crystal	symmetry	case	experiment	theory	remark	result
Bi2Cl3Cs3I6	P-3m1, no. 164	-	a = 8.244, c = 10.034 Å (trigonal layered <111> halide perovskite, 300 K, synchrotron powder XRD refinement)	PBE0	-	cell length a 8.376 angstrom; unit-cell parameter c 10.208 angstrom
EuGeS4Zn	Fddd, no. 70	-	-	vdW-DF-cx	in its own antiferromagnetic order	magnetic moment 0.0 Bohr magnetons per atom
CaB6	Pm-3m	-	a = 4.15 Å (CaB6 type (D21))	optB86b-vdW	-	cell length a 4.137 angstrom
Fe-Co-Ga compound Fe2CoGa	F-43m, no. 216	-	-	revPBE+D3	-	site-resolved spin magnetic moment of Fe 2.55 Bohr magnetons; site-resolved spin magnetic moment of Co 1.08 Bohr magnetons
AlB2-type hafnium diboride	-	-	bulk modulus 282 GPa (powder, radial X-ray diffraction under pressure)	r2SCAN+rVV10	-	bulk modulus B 260 GPa
millerite (NiS)	R3m	-	-	PBE0	in its own antiferromagnetic order	magnetic moment 0.0 Bohr magnetons per atom
TaNi3	P21/m	-	TaNi3 (Pmmn): volume 12.34 Å³/atom (diffraction)	r2SCAN+rVV10	-	cell volume per atom 12 A^3/atom
hcp Hf	P63/mmc	-	shear modulus 55.8 GPa (polycrystal, 293 K), Young's modulus 138 GPa (hexagonal, 298 K), Poisson's ratio 0.289 (hcp), C11 181.1 GPa (single crystal, 298 K), C12 74.7 GPa (hcp, single crystal, 73 K, contains 4.1 mass% Zr), C13 65.8 GPa (hcp, single crystal, 73 K, contains 4.1 mass% Zr)	vdW-DF2	-	isotropic shear modulus 51.3 GPa; polycrystalline elastic modulus E 132 GPa; orientation-averaged Poisson's ratio 0.289; elastic stiffness coefficient c11 172 GPa; elastic stiffness coefficient c12 69.3 GPa; elastic stiffness coefficient c13 68.3 GPa
spinel zinc cobaltite	-	-	-	PBEsol	-	ΔEf -1.3 eV/atom
HgIn2S4 (mercury indium sulfide)	Fd-3m, no. 227	-	-	optB88-vdW	-	ΔEf -0.5 eV/atom
rock-salt tin(II) telluride	-	-	zone-centre TO phonon 3.2 meV (rock salt, 4 K)	PET-MAD, harmonic, on a structure that the potential relaxed and DFT didn't	too near zero to be told from an imaginary frequency	zone-center transverse-optic mode frequency ωTO 7.10 cm⁻¹
GeNa2S4Sr	R3c, no. 161	at the r2SCAN geometry	band gap 3.8 eV (powder, optical absorption edge)	an optimally tuned hybrid with spin-orbit coupling	-	theoretical band-gap energy 4.8 eV
GaS9SbSm4	Aea2, no. 41	-	volume 22.52 Å³/atom (293 K, diffraction)	BEEF-vdW	-	cell volume per atom 24 A^3/atom
rhombohedral perovskite cesium germanium triiodide	-	-	volume 42.79 Å³/atom (293 K, diffraction)	revPBE	it relaxed far from the starting structure	cell volume per atom 57 A^3/atom
MoSi2-type Al2Os	-	-	-	PBEsol	-	cell volume per atom 14 A^3/atom
Tb3Fe5O12 (terbium iron garnet)	Ia-3d, no. 230	-	-	optB86b-vdW	-	elastic stiffness coefficient c33 253 GPa; elastic stiffness coefficient c44 68.0 GPa; elastic stiffness coefficient c66 68.0 GPa
cubic sodium tungstate	-	-	-	HSEsol	-	theoretical band-gap energy 6.7 eV
gadolinium orthoferrite perovskite	-	-	formation enthalpy -1370 kJ/mol (compiled experimental thermochemistry)	rev-vdW-DF2	-	ΔEf -2.6 eV/atom
low-temperature germanium disulfide	Fdd2, no. 43	-	GeS2 (P21/c): formation enthalpy -125 kJ/mol (at 298 K, by fluorine bomb calorimetry)	PBE	it relaxed far from the starting structure	ΔEf -0.3 eV/atom
chalcopyrite silver thiogallate	-	-	highest zone-centre phonon 368 cm⁻¹ (a transverse E mode)	rVV10	without LO-TO splitting	top zone-centre optical mode 333 cm⁻¹
silicon-I	-	-	volume 20.02 Å³/atom (diffraction)	r2SCAN0	-	cell volume per atom 20 A^3/atom
rock-salt strontium sulfide	Fm-3m, no. 225	at the r2SCAN+rVV10 geometry	smallest direct gap 4.83 eV (NaCl type, single crystal, 2 K, direct gap at X point)	DD-RSH-CAM with spin-orbit coupling	-	theoretical min. direct gap 4.76 eV
CeRu4P12 (cerium ruthenium phosphide)	Im-3, no. 204	-	-	AM05	-	site-resolved spin magnetic moment of Ce 0.00 Bohr magnetons
CsCeCdSe3	Cmcm	-	-	rVV10	-	ΔEf -1.4 eV/atom